Calculations on TiTa$_{2}$NbC$_{4}$ (P2/m, No. 10) (+1.5% biaxial strain in the (001) plane, other dimensions held) with PET-MAD-S 1.6 (machine-learned potential) yield an energy relative to the unstrained structure of 8.454 meV atom⁻¹ and a half-trace of the in-plane stress tensor (compression negative) of 8.040 GPa.
Calculations on ZrSi5C2Ge4 (Cm) with DFT-r2SCAN yield an average volume per atom of 18.2 Å3/atom.
Calculations on A15 triniobium aluminide (Pm$\bar{3}$n, No. 223) with DFT (LDA) yield a calculated energy band gap of 0.00 eV. Experimentally, it has a band gap of 0 eV (a metal, no gap).
With PBEsol+D3(BJ), we obtain for AuAg$_{2}$In (P$\bar{6}$m2, No. 187) (remark: doubtful) an average v$_{F}$ of 11.03 10⁵ m/s.